1. Cs3BrI2 (Cmmm), (100) surface, 6.3 Å film: PBE+D3(BJ) computed E_g 3.9 eV
2. Ba2MgInGe2 (Pmm2, orthorhombic): DFT (r2SCAN) computed E_g 0.0 eV
3. ordered In0.5Al0.5P (Pmc21, orthorhombic): HSE06@PBE computed E_g 2.2 eV; vs measured: In0.5Al0.5P (zincblende random alloy, F-43m): smallest direct gap 2.6 eV (film, low-temperature optical absorption)
4. Hf2Sn2Se3S5 (Cm, monoclinic): HSE03 (remark: doubtful: the step to a band edge, which was taken from another method's bands, may not hold here) computed E_g 0.0 eV
5. FeNiSi2 (P21, monoclinic): DFT-PBE computed E_g 0.0 eV
6. NaCl-type lanthanum nitride: RPBE (remark: doubtful: so small a gap may close between the k-points) computed E_g 0.0 eV
7. WMo5 (100) (P2/m, monoclinic), t_film = 10.8 Å: DFT-PBEsol computed E_g 0.0 eV
8. SrCu2S2 (100) (I4/mmm, tetragonal), t_film = 11.2 Å: r²SCAN0 computed E_g 1.8 eV
9. silicon diselenide (Ibam, orthorhombic): GLLB-SC computed E_g 2.9 eV; vs measured: SiSe2 (phase not stated): band gap 2.4 eV
10. LiP5 (Pna21), (100) surface, 5.2 Å film: DFT-PBE computed E_g 0.7 eV
11. Al2PAs (R3m), (11-20) surface, 11.8 Å film: DFT-PBE computed E_g 1.1 eV
12. silver(II) fluoride (P21/c, monoclinic), 2D sheet, 1L: PBE+D4 computed E_g 0.0 eV; vs measured: bulk AgF2 (alpha-AgF2, Pbca): band gap 2.2 eV (ceramic, spectroscopic ellipsometry)
13. Al4P2AsSb (R3m, rhombohedral): revTPSS computed E_g 0.3 eV
14. stishovite (silica), (110)-oriented surface, t_film = 9.0 Å: HSE06@PBE computed E_g 5.5 eV; vs measured: bulk SiO2 (P42/mnm): optical gap 8.75 eV (single crystal, 290 K, optical absorption threshold)
15. hexagonal diamond (carbon): PBE0@PBE computed E_g 5.1 eV; vs measured: C (diamond): band gap 5.5 eV (indirect, CVD diamond, EELS)
16. bcc vanadium (311), t_film = 4.1 Å: DFT-PBEsol computed E_g 0.0 eV; vs measured: bulk V (Im-3m): band gap 0 eV (a metal, no gap)
17. body-centered cubic molybdenum (001), t_film = 7.9 Å: PW91 computed E_g 0.0 eV; vs measured: bulk Mo (Im-3m): band gap 0 eV (a metal, no gap)
18. Ni3AgAl6 (P-3m1): DFT (r2SCAN) computed E_g 0.0 eV
19. BAlN2, thin (11-20)-oriented layer, film thickness ~9 Å, plane indexed on the ordered lattice, Sb replacing the outermost Al atoms: DFT-PBEsol computed E_g 3.0 eV
20. ZrO2 (P42/nmc), (100) surface, 5.4 Å film: GLLB-SC computed E_g 5.3 eV; vs measured: bulk ZrO2 (tetragonal, P42/nmc): band gap 5.8 eV
21. δ-titanium hydride (110), t_film = 10.8 Å: DFT (r2SCAN) computed E_g 0.0 eV; vs measured: bulk TiH2 (Fm-3m): band gap 0 eV (metallic, no gap)
22. Cd2HgS2Te (P3m1), (11-20) surface, 8.6 Å film: HSE03 computed E_g 1.7 eV
23. R8 Si (R-3), (10-11) surface, 5.8 Å film, hydrogen-capped: LAK computed E_g 1.7 eV; vs measured: bulk Si (diamond cubic, Fd-3m): band gap 1.12 eV (300 K, absorptance spectroscopy with Tauc analysis)
24. NaCl-type calcium telluride: hybrid DFT (HSE06) computed E_g 2.2 eV; vs measured: optical gap 4.1 eV